Calculated properties

Calculations on HfTeSe (P3m1) with DFT (r2SCAN) yield a DOS near EF (about ±0.4 eV) of 0.160 states/eV per atom.
With DFT (PBE), we obtain for the As_Ti× defect in BaTi2As2O (P4/mmm) (supercell of 24 atoms) a DOS near EF (about ±0.4 eV) of 0.533 states/eV per atom.
With DFT (PBE), we obtain for the S_Li× defect in spinel LiTi2S4 (supercell of 28 atoms) (remark: doubtful) a DOS near EF (about ±0.4 eV) of 0.468 states/eV per atom.
Calculations on full-Heusler VFe2Sn with MS2 (remark: not the ground state) yield a DOS near EF (about ±0.4 eV) of 0.698 states/eV per atom, a spin polarization near EF of 66.69 % and a maximum local spin moment of 0.693 Bohr magnetons.
With DFT (PBEsol), we obtain for the V_As× defect in CuPt-type Ga2AsSb (supercell of 28 atoms) a DOS near EF (about ±0.4 eV) of 0.231 states/eV per atom.
Calculations on Fe2P (P-62m) with DFT (r2SCAN) yield a DOS near EF (about ±0.4 eV) of 0.611 states/eV per atom, a spin polarization near EF of -58.14 % and a maximum local spin moment of 2.501 Bohr magnetons. In the lab, it shows an ordered moment of 1.7 μB (single crystal, for Fe, 77 K, polarized neutron diffraction at liquid-nitrogen temperature).
Calculations on Hf3Mo2WN6 (P3) with DFT (r2SCAN) yield a DOS near EF (about ±0.4 eV) of 0.165 states/eV per atom.
With DFT (PBEsol), we obtain for MnPd2 (Pnma) a DOS near EF (about ±0.4 eV) of 0.549 states/eV per atom and a maximum local spin moment of 3.737 Bohr magnetons. In experiments on MnPd2 (Pnma), the ordered moment is 4 μB (orthorhombic, powder, for Mn, sample with 32 at% Mn, neutron diffraction).
With PBE+D3(BJ), we obtain for Li4In2AlAs (C2/m) a DOS near EF (about ±0.4 eV) of 0.275 states/eV per atom.
Calculations on the Ge_Al defect in Li2PdAl (F-43m) (on 1 of 8 sublattice sites) with BLYP (remark: doubtful) yield a DOS near EF (about ±0.4 eV) of 0.363 states/eV per atom.
Calculations on the B_i× defect in Hf5C2N3 (C2/m) (supercell of 30 atoms) with DFT (PBEsol) yield a DOS near EF (about ±0.4 eV) of 0.238 states/eV per atom.
Calculations on AuIn2 (Fm-3m) with AM05+SOC yield a DOS near EF (about ±0.4 eV) of 0.343 states/eV per atom.